Computed values

PBE0@PBE predicts that a thin (100)-oriented layer of CsNa2BO3 (thickness ~9 Å, Se replacing the outermost O atoms) has a theoretical band gap E_g of 3.44 eV.

DFT (LDA) gives the As_Se defect (site 2 of 4) in triclinic RbKSe3 [P1, triclinic] (1/18 substitution) (remark: doubtful: it includes the strain energy of another functional's geometry) a ΔE_sub of 1.72 eV.

DFT-r2SCAN predicts that the (100) surface plane of orthorhombic RuB2 (film thickness 7.1 Å) has an electron work function of 4.88 eV.

DFT-r2SCAN gives the (001) surface plane of orthorhombic NiAl [Pmmn, orthorhombic] (film thickness 5.1 Å) (remark: doubtful: it includes the strain energy of another functional's geometry) a surface energy σ of 1.31 J/m2.

DFT (LDA) gives the Al_Sn defect in hexagonal Au2AgSn [P-6m2, hexagonal] (1/8 substitution) a ΔE_sub of -0.33 eV.

When bulk CoAs (Pnma) is measured, the band gap is 0 eV (a metal, no gap). DFT (LDA) predicts that the (001) surface plane of MnP-type CoAs (film thickness 5.9 Å) has a theoretical band gap E_g of 0.00 eV.

PET-OMat-S (machine-learned potential) gives monoclinic HfZr3C2N2 [Cm, monoclinic] a shear modulus (VRH average) of 158.1 GPa, a Young's modulus E in the Hill approximation of 386.6 GPa and a ν (Hill average) of 0.223.

DFT-PBEsol gives the (101) surface of Cu2GeSe4 [I-42m] (14.3 Å film) a surface energy σ of 0.36 J/m2.

DFT-PBEsol gives rhombohedral HfNbCN [R3m, rhombohedral] (+1.5% biaxial strain in the (0001) plane) a near-Fermi-level density of states (DOS, window half-width ≈ 0.4 eV) of 0.328 states/eV per atom.

In experiments on Si3N4 (amorphous), the electron affinity is 2 eV. HSE06@PBE predicts that the (0001) surface plane of β-Si3N4 (film thickness 5.9 Å) has an electron affinity χ of 3.41 eV.

WC gives tetragonal CdMgZn2Se4 [P-42m, tetragonal] a volume per atom of 25.3 Å3/atom.

PBE+D3(BJ) predicts that an ultrathin sheet of trigonal Cd2AsI [P3m1, trigonal] (number of layers: 1) has an ionization potential (IP) of 4.21 eV.

SevenNet-0+D3(BJ) (machine-learned potential) gives K8Sn3SiO12 [Pm] (remark: doubtful: the cell and its end members may not have kept one structure) a mixing enthalpy with respect to Pnma K2SnO3 and Pnma K2SiO3 of 28.22 meV/atom.

MACE-MPA-0 (machine-learned potential) predicts that the Au_Pt defect (next to 4 Bi, 3 Lu and 1 Sc) in rhombohedral LuScPt2Bi2 [R3m, rhombohedral] (1/8 substitution) has a ΔE_sub of 1.24 eV.

DFT-PBEsol gives the Cl_Se defect (4-fold site) in wilkmanite (Ni3Se4) [C2/m, monoclinic] (1/16 substitution) a ΔE_sub of 0.06 eV.

DFT (LDA) predicts that a thin (0001)-oriented layer of CdSnO3 (roughly 15 angstroms thick, using the ordered phase's crystallographic axes, outermost cadmium atoms replaced by strontium) has a mean nearest-neighbor separation of 2.084 Å, a separation of the outermost nuclei along the surface normal of 13.88 Å and a separation between a replacement atom and the closest atom in the rest of the thin film of 2.278 Å.

DFT-PBE predicts that the P_S defect (next to 1 Hf and 2 Sn) in orthorhombic HfSnS4 [Imma, orthorhombic] (1/16 substitution) has a ΔE_sub of 1.89 eV.

PET-MAD-S 1.6 (machine-learned potential) predicts that the (11-20) surface of WN [P63mc] (5.8 Å film) has a surface energy σ of 1.40 J/m2.

rSCAN predicts that the (11-20) surface plane of hexagonal BeTiB [P-6m2, hexagonal] (film thickness 9.8 Å) has a theoretical band gap E_g of 0.00 eV.

PBE+D3(BJ) gives the Sb_Te defect (site 2 of 2) in trigonal InGa3Te2S2 [P3m1, trigonal] (1/8 substitution) (remark: doubtful) a ΔE_sub of 1.22 eV.

PBEsol+D3(BJ) predicts that an ultrathin sheet of hexagonal PbI2 [P63mc, hexagonal] (4 layers thick) has an ionization potential (IP) of 6.15 eV.

In the lab, Mg0.5Zn0.5O (alloy) shows a band gap of 4.5 eV (film, metastable solid solution). DFT (LDA) predicts that the Ga_Zn defect (site 2 of 2) in monoclinic MgZnO2 [C2/m, monoclinic] (1/9 substitution) has a theoretical widest band gap in the vicinity of the Fermi level of 2.121 eV and a theoretical ε(lowest unoccupied) − ε(highest occupied) of 0.000 eV.

rSCAN predicts that the Co_Au defect in Au (doped with 12.5% cobalt) has a near-Fermi-level density of states (DOS, window half-width ≈ 0.4 eV) of 0.335 states/eV per atom, a spin polarization near E_F of -11.43 %, a net μ_spin per cell of 2.13 μB and a maximum local spin moment of 2.002 μB.

In experiments on Ge (P63/mmc), a = 3.99, c = 13.107 Å (4-layer polytype, powder X-ray diffraction refinement). DFT-r2SCAN gives 4H-Ge a lattice parameter along the a axis of 4.003 Å and a c-axis length of 13.13 Å.